When Au₂AgZn (P4/mmm) (P = 9 GPa) is calculated with DFT (PBEsol), the cell volume per atom is 15.2 Å3/atom. When Zr₂AgIn (Pmmm) is calculated with PET-OMAD-S (machine-learned potential), the cell volume per atom is 20.1 Å3/atom. We ran hybrid DFT (HSE06) on GeSiC (P3m1) (P = 3 GPa) and found that its cell volume per atom is 13.7 Å3/atom. When CSi₂Ge₃ (Imm2) is calculated with hybrid DFT (HSE06), the cell volume per atom is 17.8 Å3/atom. When chalcopyrite ZnGeAs₂ is calculated with PET-MAD-S 1.6 (machine-learned potential), the cell volume per atom is 22.6 Å3/atom. Measurements on ZnGeAs2 (I-42d) find a volume of 22.40 Å³/atom (diffraction). When V₂HfWS₈ (Pmm2) is calculated with HSE06+D3(BJ), the cell volume per atom is 17.6 Å3/atom. When CaZnGa₂Al (I4̄m2) (under biaxial strain of +1.5% in the (001) plane) is calculated with BLYP, the cell volume per atom is 21.3 Å3/atom. When GaP is calculated with PET-OMAD-S+D3(BJ) (machine-learned potential), the cell volume per atom is 19.5 Å3/atom. In experiments on it, the volume is 20.24 Å³/atom (diffraction). We ran TM on NbWB (Cmcm) and found that its cell volume per atom is 12.8 Å3/atom. When SbNbO₄ (I4₁/a) is calculated with DFT (r2SCAN), the cell volume per atom is 12.7 Å3/atom. Experimentally, SbNbO4 (Pna21) has a volume of 13.47 Å³/atom (diffraction). We ran DFT (r2SCAN) on Al₆P₂AsSb₃ (P3m1) (under biaxial strain of -3% in the (112̄0) plane) and found that its cell volume per atom is 24.2 Å3/atom. We ran SCAN on ordered Sc₀.₅Al₀.₅N (P4/mmm) (P = 4.5 GPa) and found that its cell volume per atom is 9.8 Å3/atom. We ran DFT (r2SCAN) on La₂InGe (P4/mmm) and found that its cell volume per atom is 28.3 Å3/atom. We ran hybrid DFT (HSE06) on WMoRu₃Ag₃ (Amm2) and found that its cell volume per atom is 15.4 Å3/atom. We ran DFT-LDA on ordered Si₀.₅Sn₀.₅ (P6₃mc) (P = 1 GPa) and found that its cell volume per atom is 25.5 Å3/atom. We ran MACE-MPA-0 (machine-learned potential) on MgHfGa₆ (P4/mmm) and found that its cell volume per atom is 17.6 Å3/atom.